- L12 InNi3: rev-vdW-DF2 near-Fermi-level density of states (DOS, window half-width ≈ 0.4 eV) 1.137 states/eV per atom, near-E_F spin polarization -27.60 %, highest spin moment of any atom 0.247 μB
- monoclinic ordered Hf0.75Zr0.25PdGe [Cm]: GGA-PBEsol formation enthalpy -0.82 eV per atom
- monoclinic ordered PtS0.5Se1.5 [P21/m], freestanding sheet, 2-layer-thick film: LDA EA 4.92 eV
- tetragonal Bi2Cu2O2SSe [P4mm], freestanding sheet, 2-layer-thick film: r2SCAN+D3(BJ) avg. NN distance r_NN 2.318 Å, thickness t measured between outermost atomic centres 15.71 Å, average interlayer spacing 8.862 Å
- tetragonal BaPtSi3 [I4mm], substitutional gold impurity at the platinum site, site fraction 1/5: HSE near-Fermi-level density of states (DOS, window half-width ≈ 0.4 eV) 0.279 states/eV per atom
- (001) monoclinic V4W5 surface [C2/m], slab thickness = 6.5 Å: GGA-PBEsol vacuum work function 3.68 eV
- tetragonal CrMo3 [P4/mmm]: PET-OMat-S (machine-learned potential) (remark: without LO-TO splitting) ω_max(Γ) 268 cm-1
- (100) monoclinic Au4Pd2Ti surface [C2/m], slab thickness = 4.5 Å: GGA-PBEsol near-Fermi-level density of states (DOS, window half-width ≈ 0.2 eV) 0.673 states/eV per atom
- (11-20) rhombohedral C4Hf2MoNb surface [R3m], slab thickness = 6.4 Å: HSE calculated band-gap energy 0.00 eV
- InCoSb [F-43m], neutral In vacancy, 24-atom cell: PBEsol+DMFT maximum long-time d-shell magnetic moment in the paramagnetic phase 0.288 μB, largest instantaneous d-shell magnetic moment 1.385 μB
- tetragonal Ag4AuBa5 [P4/mmm]: r2SCAN+rVV10 formation enthalpy -0.32 eV per atom
- thortveitite-type indium pyrosilicate, substitutional lithium impurity at the indium site, site fraction 1/6: vdW-DF2 (remark: doubtful: it includes the strain energy of another functional's geometry) substitution energy 2.39 eV
- tetragonal ordered ZnS0.25Te0.75 [I-42m]: PET-MAD-S 1.6 (machine-learned potential) (remark: without LO-TO splitting) ω_max(Γ) 276 cm-1
- HfNbMn2 [Fm-3m], (110) surface, 4.3 Å film: GGA-PBEsol calculated band-gap energy 0.00 eV
- orthorhombic AgBa2In7 [C222], substitutional zinc impurity at the indium site (site 1 of 5), site fraction 1/21: HSE substitution energy 0.29 eV
- orthorhombic ordered Ga0.4Al0.6N [Imm2], substitutional silicon impurity at the gallium site, site fraction 1/10: HSE substitution energy 0.65 eV
- Fr2CoF6 [Fm-3m]: GGA-PBEsol (remark: doubtful) bulk elastic modulus 18 GPa
- monoclinic Cd2MgSeTe2 [C2], neutral magnesium vacancy defect, pure-element reservoirs, 24-atom supercell: HSE (remark: doubtful: it includes the strain energy of another functional's geometry) formation energy E_f 3.91 eV
- hexagonal silver aluminium oxide [P63/mmc]: HSE calculated band-gap energy 2.88 eV; vs measured: AgAlO2 (Pna21): band gap 2.83 eV
- trigonal ordered Ga0.5Al0.5Se0.5S0.5 [P3m1], neutral sulfur vacancy defect, 36-atom supercell: rVV10 calculated largest energy gap near the Fermi level 0.617 eV, calculated E_gap (HOMO-LUMO) 0.617 eV
- CoPS [P21/c], (110) surface, 11.3 Å film: LDA vacuum work function 5.18 eV
- monoclinic ordered SrS0.8Se0.2 [C2/m]: HSE formation enthalpy -2.32 eV per atom
- SrSn2Ge2 [P-3m1], (10-11) surface, 10.6 Å film: GGA-PBEsol (remark: doubtful) near-Fermi-level density of states (DOS, window half-width ≈ 0.2 eV) 0.406 states/eV per atom
- hexagonal PdYZn [P-62m]: r²SCAN cell parameter a 7.214 Å, unit cell dimension c 3.894 Å, crystallographic density D_x 7.399 g/cm^3, avg. NN distance r_NN 2.764 Å, minimum atomic pair distance r_min 2.637 Å